Calculations on pyrochlore Sn2Tm2O7 with DFT (r2SCAN) yield a formation enthalpy of -2.88 eV per atom.
Calculations on Pb8Ge7WF48 [P-1] with PBE0 yield a formation enthalpy of -2.57 eV per atom.
Calculations on Zr5Ge3C [P6_3/mcm] with DFT (r2SCAN) yield a formation enthalpy of -0.96 eV per atom.
Calculations on Sn2Rb2Te3 [P2_1/c] with r²SCAN+rVV10 yield a formation enthalpy of -0.71 eV per atom.
With DFT (r2SCAN), we obtain for PdIr5 [Cmmm] a formation enthalpy of 0.09 eV per atom.
With DFT (r2SCAN), we obtain for MgBaO2 [P3_121] a formation enthalpy of -2.83 eV per atom.
With DFT (r2SCAN), we obtain for Cu6GeWS8 [P63mc] a formation enthalpy of -0.48 eV per atom.
With r²SCAN+rVV10, we obtain for CdC6H6O6N2·5H2O [C2/c] a formation enthalpy of -0.87 eV per atom.
Calculations on Ir6Al19 [C2/m] with DFT (r2SCAN) yield a formation enthalpy of -0.68 eV per atom.
With r²SCAN+U, we obtain for LuWO4 [P2/c] a formation enthalpy of -2.95 eV per atom.
Calculations on Pd2BaS4 [P2_1/m] with r²SCAN+rVV10 yield a formation enthalpy of -1.02 eV per atom.
Calculations on 2H-TaSe2 with optB88-vdW yield a formation enthalpy of -0.82 eV per atom.
With DFT (r2SCAN), we obtain for YCo2GaC [Cmcm] a formation enthalpy of -0.35 eV per atom.
Calculations on FeRe2Si [Imm2] with DFT (r2SCAN) yield a formation enthalpy of -0.10 eV per atom.
Calculations on ordered inverse spinel TiMg2O4 with r²SCANh yield a formation enthalpy of -3.19 eV per atom. In experiments on TiMg2O4 (Fd-3m), the formation enthalpy is -2164 kJ/mol, or -3.2041 eV/atom (298 K).
Calculations on AgTlS [Pnma] with DFT (r2SCAN) yield a formation enthalpy of -0.29 eV per atom. In the lab, it shows a formation enthalpy of -72.91 kJ/mol (298 K, EMF).
With hybrid DFT (HSE06), we obtain for orthorhombic Ba2SiO4 [Pnma] a formation enthalpy of -3.09 eV per atom. Measurements on it find a formation enthalpy of -2287.8 kJ/mol, or -3.3874 eV/atom (298 K).
With DFT (r2SCAN), we obtain for Ga3LaCaO7 [Cmm2] a formation enthalpy of -2.67 eV per atom.
Calculations on ZnNi2Ca2 [Immm] with r²SCAN+rVV10 yield a formation enthalpy of -0.18 eV per atom.
Calculations on LuAM (Al2Lu4O9) with DFT (r2SCAN) yield a formation enthalpy of -3.66 eV per atom.
Calculations on Cu2ZnSnTe2Se2 [C2] with r²SCAN+rVV10 yield a formation enthalpy of -0.34 eV per atom.
Calculations on K2Ge2O5 [Cc] with r²SCAN+rVV10 yield a formation enthalpy of -1.95 eV per atom.
With hybrid DFT (HSE06), we obtain for Be2GeSiN4 [Pc] a formation enthalpy of -1.00 eV per atom.
Calculations on Nb7RuLi24O28 [P1] with HSEsol yield a formation enthalpy of -2.33 eV per atom.